AuSn2 (I4/mmm), -3.6% biaxial strain in the (001) plane by DFT (PBE) -> ΔE vs. the undeformed cell 16.28 meV/atom, mean in-plane normal stress in the tension-positive convention -2.695 GPa
CuFeCoAu (Pmm2), -1.6% biaxial strain in the (001) plane by DFT (PBE) -> net magnetization 1.14 μ_B/atom
delafossite-type copper tantalum nitride, +1.6% (10-10) biaxial strain, out-of-plane dimension fixed by DFT (PBE) (remark: doubtful) -> average electron effective mass 0.40 m_e
CdZnSeTe (Pmm2) by DFT (PBE) -> volume per atom 29.6 A^3/atom
monoclinic WO3 (P21/c), +0.8% uniaxial strain along [001] by revTPSS (remark: doubtful: the cells may differ in a second way, such as a distortion that only some of them made, so their differences needn't come from the stated change) -> directionally averaged hole effective mass (harmonic mean) 1.608 m_e
SbI3 (P63), -3.6% uniaxial strain along [11-20], other dimensions held by rev-vdW-DF2 -> directionally averaged hole effective mass (harmonic mean) 4.342 m_e, ΔE vs. the undeformed cell 4.909 meV/atom, uniaxial stress σ (positive in tension) -1.106 GPa
Zn2SnSiO6 (R3), (0001) in-plane biaxial strain of -2.4% by r2SCAN meta-GGA (remark: doubtful) -> directionally averaged hole effective mass (harmonic mean) 1.785 m_e
K4ZrCO6 (Imm2) by CHGNet 0.3.0 (machine-learned potential) (remark: without LO-TO splitting) -> highest Γ-point phonon frequency 1367 cm⁻¹
Mo3Nb3CN5 (P4mm), with the lattice vectors of Ta3Nb3CN5 by rev-vdW-DF2 -> average DOS within approximately ±0.4 eV of the Fermi level 0.489 states/eV per atom
ordered InSe0.75S0.25 (P-6m2) by HSE06@PBE -> calculated band-gap energy 0.92 eV
MnFeNi6 (P4/mmm), uniaxially strained by +0.8% along [001] by PET-OMat-S (machine-learned potential) -> ΔE vs. the undeformed cell 0.307 meV/atom, uniaxial stress σ (positive in tension) 1.153 GPa
CsGaOSe (Pmm2), P = 1.5 GPa by SCAN -> average DOS within approximately ±0.2 eV of the Fermi level 0.112 states/eV per atom
Pb2ZrGeO6 (Amm2), -1.2% biaxial strain in the (100) plane by DFT (PBEsol) -> d_max from Pb to its first coordination shell 2.668 Å, strain perpendicular to the (100) plane 0.946 %
ordered In0.5Al0.5Sb (Cm), +2% [001] uniaxial strain, lateral dimensions fixed by DFT (PBE) -> average electron effective mass 0.03 m_e
ordered Mg0.25Zn0.75O (P3m1), (0001) in-plane biaxial strain of -2% by GW (G0W0@PBEsol) -> calculated direct band gap 2.483 eV [expt.: Mg0.25Zn0.75O (alloy, P63mc): band gap = 3.83 eV (film, optical absorption)]
half-Heusler TiCoAs, strained +4.5% in shear between [001] and [110] by DFT (PBEsol) -> lowest q = 0 optical phonon frequency ν_opt (minus sign if imaginary) 249.2 cm⁻¹
GaTe, sheet by DFT (PBEsol) -> valence band maximum below the vacuum level 5.34 eV
BaSrFeBiO6 (F-43m), +3.6% biaxial strain in the (001) plane by RPBE (remark: not the ground state; doubtful) -> average DOS within approximately ±0.2 eV of the Fermi level 0.066 states/eV per atom, DOS spin polarization near EF 0.17 %
CdCoS2 (R3m) by PET-OMat-S (machine-learned potential) -> volume per atom 21.8 A^3/atom
zinc-blende gallium mononitride by DFT (PBEsol) (remark: doubtful: it includes the strain energy of another functional's geometry) -> energy relative to wurtzite 6.14 meV/atom
Rb2Cs2PBr (R-3m) by DFT-LDA -> Voigt–Reuss–Hill shear modulus 4.56 GPa, E_Hill 12.05 GPa, elastic stiffness c11 21.98 GPa, elastic stiffness c12 11.14 GPa, elastic stiffness c13 8.35 GPa, elastic stiffness c33 10.74 GPa
D022 niobium trialuminide by r2SCAN meta-GGA -> volume per atom 15.7 A^3/atom
NbW2MoSe8 (P-6m2) by PW91 -> average DOS within approximately ±0.4 eV of the Fermi level 0.213 states/eV per atom
SnC (tin monocarbide) (P63mc) by DFT (PBEsol) -> lowest q = 0 optical phonon frequency ν_opt (minus sign if imaginary) 75.13 cm⁻¹